Within PBE, ordered Cd$_{0.5}$Zn$_{0.5}$Sn$_{0.5}$Ge$_{0.5}$O$_{3}$ [R3] is found to have an a of 5.317 Å and a unit cell dimension c of 15.54 Å. W [Im-3m] was studied in PBEsol, where its a equals 3.153 Å, its ρ equals 19.48 g/cm³, its mean NN distance equals 2.731 Å and its average distance between W and its 8 nearest neighbours equals 2.731 Å. Measurements on it find a = 3.165 Å (cubic, 293 K, asymmetric X-ray film method) and a density of 19.3 g/cm³ (cubic). A substitutional germanium impurity at the arsenic site in B$_{2}$SbAs [P-4m2] (Ge doping level: 25%) was studied in PBE, where its a equals 3.581 Å, its unit cell dimension c equals 5.037 Å, its average nearest-neighbor distance at the 4-coordinate dopant site equals 2.129 Å and its change in average atomic volume equals 0.065 %. Within PBE, a substitutional sulfur impurity at the nitrogen site (next to 6 W) in TaW$_{2}$N$_{3}$ [P-6m2] (on 1 of 12 sublattice sites) is found to have an a of 2.935 Å, a unit cell dimension c of 8.806 Å, an average nearest-neighbor distance at the 6-coordinate dopant site of 2.365 Å and a change in average atomic volume of 3.657 %. Within PBE, C15 TaV$_{2}$ [Fd-3m] is found to have an a of 7.142 Å. When it is measured, a = 7.16 Å (diffraction). TiTaC$_{2}$ [R-3m] was studied in PBEsol, where its a equals 3.097 Å and its unit cell dimension c equals 30.19 Å. Within PBE, Mg$_{3}$La$_{3}$TlGa$_{2}$ [P3] is found to have an a of 7.707 Å and a unit cell dimension c of 4.701 Å. Al$_{3}$PAs$_{2}$ [P3m1] was studied in PBEsol, where its a equals 3.970 Å, its unit cell dimension c equals 9.725 Å, its ρ equals 3.275 g/cm³, its mean NN distance equals 2.414 Å and its shortest interatomic distance equals 2.374 Å. Within PBE, a substitutional fluorine impurity at the oxygen site (next to 2 Ru and 1 W) in WRuO$_{4}$ [Cmmm] (biaxial ε$_{∥}$ = -2% on (010) ≡ {110}_tet, doping level 1/16) is found to have an a of 6.681 Å, a b-axis length of 6.969 Å, a unit cell dimension c of 2.774 Å, an average nearest-neighbor distance at the 3-coordinate dopant site of 2.078 Å and a change in average atomic volume of 0.110 %. Within PBE, GaAl$_{2}$PAs$_{2}$ [P3m1] is found to have an a of 4.000 Å and a unit cell dimension c of 9.806 Å. Within r²SCAN, a substitutional zinc impurity at the gallium site (site 1 of 3) in ordered Ga$_{1.5}$Al$_{0.5}$O$_{3}$ [R3] (on 1 of 12 sublattice sites) is found to have an a of 4.935 Å, a unit cell dimension c of 13.35 Å, an average nearest-neighbor distance at the 6-coordinate dopant site of 2.063 Å and a change in average atomic volume of 0.452 %. Within r²SCAN, Cd3MgZn2O6 [P31m] is found to have an a of 5.859 Å, a unit cell dimension c of 5.626 Å, a ρ of 5.841 g/cm³, a mean NN distance of 2.018 Å and a shortest interatomic distance of 1.939 Å. Within PBEsol, HfMoN$_{2}$ [P-6m2] is found to have an a of 2.975 Å, a unit cell dimension c of 5.515 Å, a ρ of 11.88 g/cm³, a mean NN distance of 2.180 Å and a shortest interatomic distance of 2.156 Å. Within PBEsol, ordered AgBr$_{0.5}$I$_{0.5}$ [R3m] is found to have an a of 4.460 Å and a unit cell dimension c of 21.73 Å. A Te dopant on an I site in InVP₂I₂ [P6̄m2] (1/8 substitution) was studied in PBE+D3(BJ), where its a equals 3.751 Å, its average nearest-neighbor distance at the 3-coordinate dopant site equals 2.907 Å and its change in average atomic volume equals -0.217 %. Within PBE, P substituting for Si (site 7 of 7) in GeSi7 [Pm] (1 in 28) is found to have an a of 6.372 Å, a b-axis length of 3.873 Å, a unit cell dimension c of 6.714 Å, an average nearest-neighbor distance at the 4-coordinate dopant site of 2.375 Å and a change in average atomic volume of -0.350 %. Within PBEsol, Cd substituting for Al in LaYAl2O6 [R32] (1 in 8) is found to have an a of 5.375 Å, a unit cell dimension c of 13.13 Å, an average nearest-neighbor distance at the 6-coordinate dopant site of 2.144 Å and a change in average atomic volume of 4.066 %. Cl substituting for S (next to 3 Hf) in HfZrS2Se2 [P3m1] (1 in 8) was studied in PBE+D3(BJ), where its a equals 3.661 Å, its unit cell dimension c equals 11.87 Å, its average nearest-neighbor distance at the 3-coordinate dopant site equals 2.664 Å and its change in average atomic volume equals -0.257 %. Within r²SCAN, a substitutional aluminum impurity at the silicon site in ordered MgSn$_{0.5}$Si$_{0.5}$O$_{3}$ [R3] (on 1 of 4 sublattice sites) is found to have an a of 5.044 Å, a unit cell dimension c of 13.72 Å, an average nearest-neighbor distance at the 6-coordinate dopant site of 1.924 Å and a change in average atomic volume of 1.297 %. A substitutional chlorine impurity at the nitrogen site in Nb$_{2}$CN [Imm2] (on 1 of 8 sublattice sites) was studied in r²SCAN, where its a equals 3.028 Å, its b-axis length equals 5.793 Å, its unit cell dimension c equals 5.235 Å, its average nearest-neighbor distance at the 6-coordinate dopant site equals 2.399 Å and its change in average atomic volume equals 2.666 %. Within r²SCAN, a substitutional phosphorus impurity at the oxygen site (4-fold site) in HfO$_{2}$ [Pbca] (on 1 of 32 sublattice sites) is found to have an a of 5.212 Å, a b-axis length of 5.393 Å, a unit cell dimension c of 10.16 Å, an average nearest-neighbor distance at the 4-coordinate dopant site of 2.471 Å and a change in average atomic volume of 3.017 %. Within PBE, CoAg [R-3m] is found to have an a of 2.711 Å, a unit cell dimension c of 13.72 Å, a ρ of 9.516 g/cm³, a mean NN distance of 2.711 Å and a shortest interatomic distance of 2.711 Å. NaHfGa$_{8}$ [C2/m] was studied in PBEsol, where its a equals 13.06 Å, its b-axis length equals 4.494 Å, its unit cell dimension c equals 6.867 Å, its ρ equals 6.688 g/cm³, its mean NN distance equals 2.689 Å and its lattice angle β of the conventional cell equals 110.7 degrees. Within PBEsol, a substitutional cobalt impurity at the nickel site (site 1 of 2) in ordered NiGe$_{0.5}$Si$_{0.5}$ [P2$_{1}$/m] (Co doping level: 6.25%) is found to have an a of 5.230 Å, a b-axis length of 3.345 Å, a unit cell dimension c of 5.688 Å, an average nearest-neighbor distance at the 10-coordinate dopant site of 2.503 Å and a change in average atomic volume of -0.215 %.